Within TASK, LaO₆SbZr (space group #149) is found to have an average electron effective mass of 0.80 m0.

Au₂CrNi (space group #119) was studied in GGA-PBEsol, where its magnetic moment per atom equals 0.0 μB/atom.

Co2Pt4AuNi (space group P4mm) was studied in EAM (force field), where its C44 equals 67.18 GPa, its Poisson's ratio (Voigt–Reuss–Hill average) equals 0.390, its polycrystalline longitudinal sound velocity equals 4.017 km s⁻¹, its v_t (polycrystal) equals 1.704 km s⁻¹ and its Debye temperature from elastic wave velocities equals 240.3 K.

Sn₃U (space group #123) was studied in MACE-MPA-0 (machine-learned potential), where its maximum phonon frequency at Γ (simulation cell) equals 136.9 cm^-1.

Within PET-OMAD-S (machine-learned potential), C₄Ti₈Zn (space group #87) is found to have a mean atomic volume of 13 Å³/atom.

CdAl2Te4 (space group P-42m) was studied in GGA-PBEsol, where its hole effective mass (harmonic mean over directions) equals 0.579 m0, its G_VRH equals 16.50 GPa, its E_Hill equals 42.49 GPa, its C11 equals 50.45 GPa and its C12 equals 34.83 GPa.

CdPb₃Se₄ (space group #166) was studied in r2SCAN+rVV10 (remark: doubtful), where its average electron effective mass equals 0.16 m0.

Within OFR2, trichromium dicarbide (space group #127) (+1.5% biaxial strain in the (110) plane) is found to have a mean atomic volume of 8 Å³/atom. When unstrained Cr3C2 (Pnma) is measured, the volume is 9.02 Å³/atom (diffraction).

Au₅Cu₄Pd (space group #65) was studied in HSE, where its enthalpy of formation equals -0.1 eV atom⁻¹.

Within M06-SX, In3AlO6 (space group Cmc21) is found to have a theoretical electronic band gap of 2.8 eV.

Within TM, Co2Ru2GeSi (space group P4mm) (on the lattice of Co2Ni2GeSi) is found to have a density of states within about 0.2 eV of the Fermi energy of 1.222 states/eV per atom.

Within LDA, AlCl₆Y (space group #5) is found to have a theoretical electronic band gap of 4.3 eV.

distrontium iridium tetroxide (space group #139) was studied in r²SCAN, where its enthalpy of formation equals -2.2 eV atom⁻¹.

LaFeSi3 (space group I4mm) was studied in HSE, where its theoretical electronic band gap equals 0.0 eV.

Ca₄GeS₆Sn (space group #12) was studied in SevenNet-l3i5 (machine-learned potential), where its enthalpy of formation equals -1.5 eV atom⁻¹.

RbAg2PS4 (space group I-42m) was studied in HSE06@PBE, where its theoretical electronic band gap equals 2.3 eV.

Within r²SCAN, MnMoVW (space group #129) is found to have a mean atomic volume of 14 Å³/atom.

AlGeMn₂ (space group #123) was studied in MACE-MPA-0 (machine-learned potential), where its enthalpy of formation equals -0.2 eV atom⁻¹.

Within SevenNet-l3i5 (machine-learned potential), NbNi₃ (space group #194) is found to have an enthalpy of formation of -0.3 eV atom⁻¹. As measured, NbNi3 (Pmmn) has a formation enthalpy of -130 kJ/mol, or -0.33 eV per atom (give or take 0.049, by calorimetry).

Within GGA-PBEsol, AlAsO4 (space group C2221) is found to have a lowest zone-center optical phonon frequency (negative if imaginary) of 52.00 cm^-1, a mean clamped-ion dielectric constant of 2.542 and a n_avg (long-wavelength limit, mean over directions) of 1.595. Experimentally, AlAsO4 (trigonal, P3121) has a refractive index of 1.596 (at 589.6 nm).

Within HSE, tricalcium tungstate (space group #14) is found to have a length of lattice vector a of 5.543 Å, a lattice constant b of 5.820 Å, a c lattice constant of 9.732 Å, a calculated density of 5.135 g/cm3, an avg. NN distance r_NN of 2.037 Å and a conventional unit-cell parameter β of 124.5 °. When it is measured, a = 5.546, b = 5.809 Å (powder X-ray diffraction, on the paper's own axes).

Within GGA-PBEsol, BaO₇Sn₂Zr (space group #5) is found to have an average electron effective mass of 0.43 m0.

Within MACE-MPA-0 (machine-learned potential), Mo₃Nb (space group #71) is found to have a bulk modulus B of 291 GPa.

Within r²SCAN, BiC₃LuN₆ (space group #146) (-1% biaxial strain in the (0001) plane) is found to have a total energy per atom referenced to zero strain of 1.182 meV atom⁻¹ and a ⟨σ_∥⟩ (tension positive) of -0.855 GPa.